Task: estimate the PBEsol result for Ca2Ti2MnO8 (space group C2/m).
Answer: volume per atom 11.8 A^3/atom

Q: What does PBE give for IrCo2 (space group C2/c, #15)?
A: The volume per atom is 12.2 A^3/atom.

Task: estimate the r²SCAN+D3(BJ) result for In2SeS (space group Cm, #8).
Answer: volume per atom 25.4 A^3/atom

Task: estimate the PET-OMat-S (machine-learned potential) result for Zn5S4Te (space group I-4m2, #119).
Answer: volume per atom 21.9 A^3/atom

Q: What does PBE+D3(BJ) give for beta-GaS?
A: The volume per atom is 21.5 A^3/atom.
Measurements on it find a volume of 21.57 Å³/atom (diffraction).

Q: What does MACE-MPA-0 (machine-learned potential) give for TiRuO4 (space group Cmmm, #65)?
A: The volume per atom is 10.9 A^3/atom.

Task: estimate the PBE result for PbSnSSe (space group R3m, #160).
Answer: volume per atom 27.5 A^3/atom

Q: What does PBE+D3 give for GaAl2P3 (space group Imm2, #44)?
A: The volume per atom is 20.7 A^3/atom.

Q: What does PBEsol give for CsKTl2O2 (space group P-1, #2)?
A: The volume per atom is 25.7 A^3/atom.

Q: What does PET-MAD-S 1.6 (machine-learned potential) give for LaPd2Ge2 (space group I4/mmm, #139)?
A: The volume per atom is 19.3 A^3/atom.

Q: What does PET-MAD-S 1.6 (machine-learned potential) give for WMoC (space group P2_12_12, #18)?
A: The volume per atom is 12.4 A^3/atom.

Task: estimate the MACE-MPA-0 (machine-learned potential) result for ThPt3 (space group P6_3/mmc, #194).
Answer: volume per atom 19.2 A^3/atom

Q: What does PBE give for ZrSn2SiO8 (space group Cm, #8)?
A: The volume per atom is 27.1 A^3/atom.

Q: What does PBEsol give for InGaAl4As6 (space group C222, #21)?
A: The volume per atom is 23.7 A^3/atom.

Task: estimate the CHGNet 0.3.0 (machine-learned potential) result for Ga4SbAs3 (space group P-43m, #215).
Answer: volume per atom 25.3 A^3/atom

Task: estimate the PBE+U result for HfZrO4 (space group I-4m2, #119).
Answer: volume per atom 14.4 A^3/atom